rubidium bismuth rhodium oxide RbBiRh$_2$O$_6$ in R-3
functional: r²SCAN
theoretical least direct gap: 1.42 eV

Cs3TlV2O6F2 in P-3m1
functional: HSE
theoretical least direct gap: 4.80 eV

Sr$_2$CoSbO$_6$ in P-1
functional: r²SCAN+U
theoretical least direct gap: 1.68 eV

calcium indium selenide CaIn$_2$Se$_4$ in I-4
functional: HSE06+D3
theoretical least direct gap: 2.68 eV
density: 5.14 g/cm³

Na3LiMo2O8 in R-3m
functional: r²SCAN
theoretical least direct gap: 4.75 eV

Zn$_2$P$_2$S$_6$ in C2/m
functional: HSE06+D3
theoretical least direct gap: 3.51 eV
density: 3.38 g/cm³
energy above competing phases: -20 meV/atom
experimental value: density 3.18 g/cm³ (monoclinic)

Ruddlesden–Popper Cs$_3$Cd$_2$Cl$_7$
functional: HSE06+D3
theoretical least direct gap: 4.43 eV
density: 3.92 g/cm³
energy above competing phases: -1 meV/atom

Ba2OTe in P4/nmm
functional: HSE
theoretical least direct gap: 2.61 eV
experimental value: optical gap 2.93 eV (for light polarised perpendicular to c, at an unstated temperature, by optical absorption, on a thin flake of a single crystal)

Be$_3$As$_2$O$_6$ in I-43m
functional: r²SCAN
theoretical least direct gap: 4.52 eV

RhTeCl in P-3m1
functional: vdW-DF-cx
theoretical least direct gap: 1.14 eV
experimental value: RhTeCl (Cm): band gap 0.7 eV (295 K, transmission EELS onset)

alpha-SrCN$_2$ in Pnma
functional: HSE
theoretical least direct gap: 5.56 eV

silver zinc aluminum sulfide AgZn$_2$AlS$_4$ in I-42m
functional: HSE
theoretical least direct gap: 3.04 eV
density: 3.96 g/cm³
energy above competing phases: 11 meV/atom